DFT results

With r2SCAN+SOC, we obtain for the (10-10) surface of TiPdSi (P-62m) (3.7 Å film) a work function of 4.45 eV.
Measurements on bulk TiTe2 (P-3m1) find a band gap of 0 eV (metallic, no gap). Calculations on an isolated sheet of hexagonal TiTe₂ (P6₃mc, hexagonal) (layer count 3) with rVV10 yield a computed bandgap of 0.00 eV.
With DFT-r2SCAN, we obtain for the (110) surface of CaNbRh2 (P4/mmm) (8.9 Å film) an average DOS within approximately ±0.2 eV of the Fermi level of 0.753 states/eV per atom.
Calculations on the point defect Pt_Pd (site 2 of 2) in tetragonal Pd₂Fe₃ (P4/mmm, tetragonal) (doped with 12.5% platinum) with DFT-PBEsol yield an average DOS within approximately ±0.4 eV of the Fermi level of 0.861 states/eV per atom, a spin polarization P close to the Fermi level of -39.38 %, a net magnetic moment of the simulation cell (spin only) of 36.36 Bohr magnetons and a largest on-site spin moment of 3.007 Bohr magnetons.
Calculations on the (010) face of monoclinic MnCoS₃ (P2₁/m, monoclinic) (d_slab = 6.5 Å) with DFT-PBEsol (remark: doubtful) yield a net magnetization of 0.05 μ_B/atom.
With DFT-PBEsol, we obtain for the (100) face of tetragonal W₂SrBaO₈ (I4̄m2, tetragonal) (d_slab = 11.8 Å) a computed bandgap of 4.41 eV.
Calculations on the neutral point defect Li_Si in tetragonal BaLi₂SiTe₄ (I4̄2m, tetragonal) (32-atom supercell, referenced to the pure elements) with r2SCAN+D4 yield a ΔE_f of 1.77 eV.
Calculations on the (100) face of tetragonal Cu₄Pd₄Pt (I4/mmm, tetragonal) (d_slab = 8.0 Å) with DFT-PBEsol yield an average DOS within approximately ±0.2 eV of the Fermi level of 1.143 states/eV per atom.
With DFT-HSE06, we obtain for the (112̄0) face of fcc Au (d_slab = 10.3 Å) an average DOS within approximately ±0.2 eV of the Fermi level of 0.210 states/eV per atom.
With DFT-PBEsol, we obtain for Al9Ni4Pt2 (R3) an atomic volume of 14.3 Å3/atom.
With DFT-r2SCAN, we obtain for the point defect Al_Ni (8-fold site) in hexagonal Ni₅Si₃ (P6₃/mcm, hexagonal) (site fraction 1/20) a substitutional energy of 1.38 eV.
Calculations on monoclinic PtLaSi₂ (C2/c, monoclinic) with DFT-PBEsol yield an average DOS within approximately ±0.4 eV of the Fermi level of 0.369 states/eV per atom.
Calculations on the neutral point defect v_Ge (site 7 of 10) in trigonal SnGe₅ (P3m1, trigonal) (48 atoms/cell) with HISS (remark: doubtful: the moment doesn't fit the electron count, so bands are partly filled on this k-mesh) yield a computed occupied-unoccupied gap of 0.000 eV, a net magnetic moment of the simulation cell (spin only) of 1 Bohr magnetons and a largest on-site spin moment of 0.097 Bohr magnetons.
Calculations on the point defect W_Ti in tetragonal TiScO (P4/nmm, tetragonal) (site fraction 1/8) with DFT-HSE06 yield an average DOS within approximately ±0.4 eV of the Fermi level of 0.459 states/eV per atom.
With DFT-PBEsol, we obtain for the (101̄1) face of rhombohedral Ir₃Hf₂Y₂ (R3̄m, rhombohedral) (d_slab = 3.9 Å) a surface formation energy of 1.86 J m⁻².
With DFT-HSE06, we obtain for the neutral point defect Hᵢ in monoclinic GaBa₂Te₄ (P2₁/m, monoclinic) (28-atom supercell, referenced to the pure elements) (remark: doubtful: it includes the strain energy of another functional's geometry) a ΔE_f of 1.08 eV.